Computed values

η-Ti₃Cu₃O by DFT-r2SCAN => V/N 12.4 Å³/atom; vs experimental value: volume 12.68 Å³/atom (diffraction)
barium metasilicate (P1̄, triclinic) by DFT-r2SCAN => density 4.37 g/cm3, energy relative to competing phases 28 meV per atom, E_coh 6.26 eV/atom; vs experimental value: BaSiO3 (P212121): density 4.4 g/cm³
KCoO2 (R-3m) by r2SCAN+U => density 4.90 g/cm3, energy relative to competing phases 76 meV per atom; vs experimental value: KCoO2 (tetragonal, P4/nmm): density 3.65 g/cm³ (powder, directly measured, not X-ray density)
Y₃S₄ (Pm3̄m, cubic), (110) surface by DFT-r2SCAN => E_surf 0.74 J m-2
Si5C2N4 (P63cm) by DFT-HSE06 => calculated energy gap 4.75 eV
D03 LaMg₃, (321) surface by DFT-r2SCAN (remark: perhaps lowered by a distortion) => E_surf 0.96 J m-2
CdZnTe₂ (R3m, rhombohedral), temperature: 300 by DFT-r2SCAN => κL along the highest-κ direction at 300 K (r2SCAN, BTE) 5.36 W/(m K), lattice contribution to the thermal conductivity at 300 K (directional average, single isotope per element, r2SCAN + BTE) 5.36 W/(m K), four-phonon scattering fraction for heat-carrying modes at 300 K from the Boltzmann transport equation with r2SCAN 22.0 %, phonon MFP at 50% of cumulative κL at 300 K from the Boltzmann transport equation with r2SCAN 75.3 nm, r2SCAN phonon thermal conductivity in the a direction at 300 K from Boltzmann transport theory 5.36 W/(m K), κL along b at 300 K (r2SCAN, phonon BTE) 5.36 W/(m K); vs experimental value: Cd0.5Zn0.5Te (alloy, F-43m): thermal conductivity 2.473 W/(m K) (295 K, photopyroelectric diffusivity and effusivity)
LiZr₃TaN₆ (Ia3̄, cubic) by DFT-r2SCAN => formation energy per atom -1.40 eV/atom
BaCd2As2 (I4/mmm) by HSE06+D3 => net spin moment 0.00 μB/atom
In2Ga2Hf5O16 (C2/m), (60-1) surface by DFT-r2SCAN => E_surf 1.02 J m-2
Fe5Si3 (Cmmm) by revTPSS => V/N 10.3 Å³/atom; vs experimental value: Fe5Si3 (P63/mcm): volume 11.58 Å³/atom (diffraction)
BiCrO3 (Pnma) by r2SCAN+U => formation energy per atom -1.85 eV/atom
AgCuRh₂O₄ (R3̄m, rhombohedral) by r2SCAN+U => bulk modulus B0 171 GPa
SrIr2O6 (P-31m), (10-13) surface by DFT-r2SCAN => E_surf 0.97 J m-2
TlBiHf₂B₄O₁₂ (R3̄, rhombohedral), temperature: 300 by Boltzmann equation in PET-MAD, on a structure that the potential relaxed and DFT didn't => MLIP-BTE fraction of phonon thermal conductivity arising from intermode tunneling at 300 K 18.90 %, τ_4ph⁻¹/τ_tot⁻¹ for heat-carrying phonons at T = 300 K (machine-learned potential, Boltzmann equation) 8.7 %, phonon mean free path at 50% cumulative lattice thermal conductivity at 300 K (BTE, machine-learning potential) 9.1 nm, κ_lat (a axis, 300 K, MLIP-BTE) 2.12 W/(m K), lattice thermal conductivity along the b axis at 300 K from the Boltzmann transport equation with a machine-learning potential 2.12 W/(m K), κph ∥ c (300 K, BTE, ML potential) 0.56 W/(m K)
(NH₄)₂Pb₂BiTe₃F₃ (R3m, rhombohedral) by HSE06 with spin-orbit coupling => HSE06 overall share of conduction-band-edge spins along a single axis 50 %, valence-band-edge valley splitting calculated with HSE06 0.000 meV, offset of the smallest direct gap above the band gap from the HSE06 hybrid functional with spin-orbit interaction 0.02 eV
V3B2 (P4/mbm) by DFT-r2SCAN => root-mean-square band velocity at EF 4.42 10⁵ m/s, a-axis plasma frequency 3.65 eV, ħω_p,b 3.65 eV, ħω_p,c 4.66 eV
ZnGa2GeN4 (Pmn21) by DFT-r2SCAN => calculated energy gap 2.32 eV; vs experimental value: ZnGa2GeN4 (alloy, P63mc): band gap 3.02 eV
PbSnS₂ (P2₁/m, monoclinic) by r2SCAN+rVV10 => shear modulus 20 GPa, modulus of elasticity in tension 50 GPa
delafossite CuCoO2 (R-3m) by r2SCAN+U => net spin moment 0.00 μB/atom
Y₂Sc₄O₉ (P6₃cm, hexagonal), (112̄0) surface by DFT-r2SCAN => E_surf 1.12 J m-2
Cr₄Al (R3̄m, rhombohedral), temperature: 300 by DFT-HSE06 (remark: without scattering by spins) => lattice thermal conductivity along the most conductive direction at 300 K from the Boltzmann transport equation with HSE06 40.77 W/(m K), average lattice thermal conductivity without isotope scattering at 300 K from the Boltzmann transport equation using HSE06 46.08 W/(m K), phonon thermal conductivity along a at 300 K from the BTE with HSE06 force constants 40.77 W/(m K), lattice thermal conductivity κb at 300 K from HSE06 BTE calculations 40.77 W/(m K), c-axis lattice thermal conductivity at 300 K from the Boltzmann transport equation with HSE06 39.87 W/(m K)
LiNbO3-type FeScO₃ (R3c, rhombohedral) by HSE06, on the structure from r2SCAN+U, of the electrons alone, at long wavelengths => birefringence magnitude 0.066, RI 2.221
Cs₂RbGaOS₂ (P2₁/c, monoclinic) by DFT-r2SCAN => V/N 30.3 Å³/atom